compound & symmetry & case & functional & remark & result & expt. \\
\hline
CsKHgSe$_2$ & I$\bar{4}$m2 & - & MS1 & - & calculated band gap 0.48 eV & - \\
ordered Mg$_{0.25}$Zn$_{0.75}$O & Amm2 & - & DFT (PBEsol) & - & calculated minimum direct band gap 1.233 eV & Mg0.25Zn0.75O (alloy, wurtzite, P63mc): band gap = 3.8 eV (film, 300 K, optical absorption) \\
Zr$_2$Au$_3$ & P4/nmm & - & r2SCAN+SOC & - & V/N 19.1 Å^3/atom & - \\
K$_2$SrOsO$_6$ & Fm$\bar{3}$m & - & hybrid DFT (HSE06) & - & V/N 15.8 Å^3/atom & - \\
CdPbAs2 & P-4m2 & - & vdW-DF2 & without LO-TO splitting & highest phonon wavenumber at q = 0 (without LO–TO splitting) 164 1/cm & - \\
La$_2$PtCuN & P4/mmm & - & MS-B86bl & - & E$_f$ -0.77 eV atom⁻¹ & - \\
CdHg$_4$S$_2$Se$_3$ & Imm2 & - & DFT (r2SCAN) & - & E$_f$ -0.34 eV atom⁻¹ & - \\
zinc blende silicon carbide & - & (110) biaxial strain, ε = +1.5% & PET-MAD-S 1.6 (machine-learned potential) & - & ΔE vs. the undeformed cell 7.671 meV atom⁻¹; average in-plane stress (σ$_{xx}$ + σ$_{yy}$)/2 (tensile > 0) 7.602 GPa & - \\
MAX-phase V$_2$CGe & - & +3.38% shear deformation between [1$\bar{1}$00] and [11$\bar{2}$0] & DFT (PBEsol) & - & resistivity ρ at 300 K 22.1 μΩ cm & unstrained V2CGe (P63/mmc): resistivity = 36 μΩ cm (300 K) \\
PbTi$_2$SnO$_6$ & Amm2 & (001) plane strained biaxially by +3.6%, remaining dimensions unchanged & DFT (r2SCAN) & - & frequency of the lowest Γ-point optical mode (negative values denote imaginary frequencies) 51.14 1/cm; ε$_∞$ (isotropic average) 5.567; zero-frequency electronic refractive index (directional average) 2.360 & - \\
double perovskite NaLa$_2$TaO$_6$ & - & under uniaxial strain of +2% in the [100] direction & DFT (r2SCAN) & - & ΔE vs. the undeformed cell 2.637 meV atom⁻¹; uniaxial stress (+ tensile, − compressive) 3.074 GPa & - \\
SrAl2O4 & Fd-3m & - & DFT (r2SCAN) & - & V/N 11.6 Å^3/atom & SrAl2O4 (P21): volume = 13.71 Å³/atom (diffraction) \\
Sr$_3$In$_2$As$_4$ & C2/m & - & AM05 & doubtful: it includes the strain energy of another functional's geometry & E$_f$ -0.87 eV atom⁻¹ & - \\
OsPdAs & F$\bar{4}$3m & - & optB88-vdW & - & V/N 16.6 Å^3/atom & - \\
RbK4AuSb2 & R-3m & - & PBEsol+D4+SOC & - & V/N 35.4 Å^3/atom & - \\
YHf$_2$B$_6$ & P6/mmm & - & PET-OMat-S (machine-learned potential) & - & E$_f$ -0.85 eV atom⁻¹ & - \\
MgPbF$_6$ & R$\bar{3}$ & - & DFT (r2SCAN) & - & V/N 11.6 Å^3/atom & - \\
SbScO$_3$ & R3m & - & DFT (LDA) & - & calculated band gap 3.00 eV & - \\
Mg3BeS2Se2 & R3m & - & hybrid DFT (HSE06) & - & calculated band gap 3.57 eV & - \\
LiBaOH & P4/nmm & - & hybrid DFT (HSE06) & - & calculated minimum direct band gap 3.319 eV & - \\
TiPt$_2$S$_2$Se$_4$ & P3m1 & - & BEEF-vdW & doubtful: it relaxed to a cell whose proportions differ from the given one's by over 8% & calculated band gap 0.28 eV & - \\
PtNi$_2$Al$_3$ & P4/mmm & - & hybrid DFT (HSE06) & - & E$_f$ -0.84 eV atom⁻¹ & - \\
TaVMoP$_3$ & Cm & - & DFT (PBEsol) & - & frequency of the lowest Γ-point optical mode (negative values denote imaginary frequencies) 144.4 1/cm; λ$_{ep}$ 0.230; electronic mean free path ℓ at 300 K 8.306 nm & - \\
Cu$_3$Ag & I4/mmm & - & DFT (PBEsol) & - & E$_f$ 0.08 eV atom⁻¹ & - \\